crystal, symmetry, system, theory, remark, result, observed
Zn5STe4, R3m, +1.2% biaxial strain in the (0001) plane, PBEsol, -, cell volume per atom 27 Å³ per atom, -
Ca₂Pb, "Fm-3m, No. 225", -, LDA, -, cell volume per atom 34 Å³ per atom, -
AgSn, "Pm-3m, No. 221", constrained to the AgPb lattice, r2SCAN, -, calculated energy band gap 0.0 eV, -
AgCrO₃Rb, "Pnma, No. 62", -, r2SCAN, -, largest local magnetic moment (spin contribution) 1.990 μ_B, -
CN₄TaW₄, "P-6m2, No. 187", -, PBE, -, D(E) averaged from about 0.2 eV below to about 0.2 eV above E_F 0.380 states/eV per atom, -
H₂MnO₂, "P-3m1, No. 164", constrained to the MgH₂O₂ lattice, rev-vdW-DF2, doubtful, reciprocal of the direction-averaged inverse hole effective mass 1.593 mₑ, -
Cr₂N₃W, "P-6m2, No. 187", -, PET-OMat-S (machine-learned potential), -, elastic constant C44 97.99 GPa, -
TaNbS5, Pm, -, PET-OMAD-S (machine-learned potential), without LO-TO splitting, highest optical phonon frequency at Γ 415 cm⁻¹, -
LaO₃Sc, "P3m1, No. 156", at p = 8 GPa, PBE, doubtful, reciprocal of the direction-averaged inverse hole effective mass 2.127 mₑ, -
Cr₂F₁₈Li₆V, "P-3m1, No. 164", -, r2SCAN, -, net magnetic moment μ 0.2 μB/atom, -
Bi₃GeSbTe₇, "P3m1, No. 156", -, rVV10, -, electron effective mass 0.11 mₑ, -
CGe₄Si₄Zr, "R3m, No. 160", at p = 3 GPa, vdW-DF2, -, D(E) averaged from about 0.2 eV below to about 0.2 eV above E_F 0.503 states/eV per atom, -
BiSbSTe2, Cm, -, RPBE, doubtful: it includes the strain energy of another functional's geometry, E_f -0.1 eV atom⁻¹, -
Ta, Im-3m, -, PBE, -, cell volume per atom 18 Å³ per atom, volume = 18.01 Å³/atom (diffraction)
GeO₄Si, "P6₃mc, No. 186", at p = 5 GPa, PBEsol, -, volumetric change -3.366 %, -
Co2CuAl, P-6m2, on the lattice of Co2AgAl, PBE, -, "mean nearest-neighbour distance 2.595 Å; ⟨d_NN⟩ (Cu site, 12-fold coordination) 2.685 Å", -
Hf₅Sr, "P2/m, No. 10", -, PET-OMAD-S (machine-learned potential), -, G_H 22.80 GPa; aggregate Young's modulus Y (VRH) 61.11 GPa; Hill-averaged Poisson ratio 0.340; longitudinal sound speed in the polycrystalline material 2.879 km/s; transverse elastic wave velocity in the polycrystal 1.418 km/s; Debye temperature from elastic wave velocities 164.5 K, -
Sn3S2Se4, C2/m, +0.5% biaxial strain in the (100) plane, optB88-vdW, -, cell volume per atom 27 Å³ per atom, -
Li₂NbO₆P, "R3, No. 146", -, MACE-MPA-0 (machine-learned potential), -, G_H 39.97 GPa; aggregate Young's modulus Y (VRH) 103.6 GPa; elastic constant C11 251.4 GPa; elastic constant C12 118.5 GPa; elastic constant C13 17.45 GPa; elastic constant C33 92.40 GPa, -
SrWO4, I41/amd, on the lattice of CaWO4, PBE, -, "mean nearest-neighbour distance 1.880 Å; ⟨d_NN⟩ (Sr site, 8-fold coordination) 2.528 Å", -
S₆SnV₂, -, 2D sheet, WC, -, net magnetic moment μ 0.2 μB/atom, -
Ag6CTe, P-6m2, -, LDA, -, E_f 0.8 eV atom⁻¹, -
F₇GaNa₂Ni, "Imma, No. 74", -, PBE+U, -, cell length a 7.253 Å; b-axis length 10.35 Å; unit-cell parameter c 7.529 Å, "a = 7.181, b = 10.243, c = 7.426 Å (powder, on the paper's own axes)"
LiAg2Cd, Fm-3m, on the lattice of MgAg2Cd, PBEsol, -, "mean nearest-neighbour distance 2.853 Å; ⟨d_NN⟩ (Li site, 8-fold coordination) 2.853 Å", -
Ruddlesden–Popper Cl₂Co₂O₅Sr₃, -, "biaxial ε_∥ = -1%, (001) plane", PBEsol, -, cell volume per atom 14 Å³ per atom, unstrained Cl2Co2O5Sr3 (I4/mmm): volume = 15.06 Å³/atom (diffraction)
graphite (C), P63/mmc, +1% biaxial strain in the (0001) plane, rVV10, without LO-TO splitting, highest optical phonon frequency at Γ 1441 cm⁻¹, "unstrained C (graphite, P63/mmc): highest zone-centre phonon = 1588 cm⁻¹ (E2u intralayer mode, IR active, infrared reflectance)"
Al₄Co₆TaTi, "Pmm2, No. 25", "biaxial ε_∥ = -1.5%, (001) plane", PBE, -, cell volume per atom 12 Å³ per atom, -
AlInO₃, "R32, No. 155", -, LDA, doubtful, reciprocal of the direction-averaged inverse hole effective mass 1.716 mₑ, -
HgY, "Pm-3m, No. 221", -, LDA (VWN), -, D(E) averaged from about 0.2 eV below to about 0.2 eV above E_F 1.210 states/eV per atom; average band velocity magnitude at E_F 3.112 10⁵ m/s, -
Mo6PtAl, Pm-3, -1.6% biaxial strain in the (110) plane, PBEsol, doubtful, D(E) averaged from about 0.2 eV below to about 0.2 eV above E_F 0.609 states/eV per atom, -
ThSi, P63/mmc, -1.5% uniaxial strain along [0001], PET-OMat-S (machine-learned potential), -, cell volume per atom 33 Å³ per atom, unstrained ThSi (Pnma): volume = 24.08 Å³/atom (diffraction)
B₂InN₃, -, "2D sheet, ε_yy = +3%, other strain components zero, y in-plane and ⊥ shortest lattice vector", LDA, -, mean nearest-neighbour distance 1.569 Å; height difference Δz between the highest and lowest atoms 0.000 Å; shortest center-to-vertex distance in the In coordination polyhedron 2.028 Å; longest In–X distance (X = first-shell neighbor) 2.032 Å, -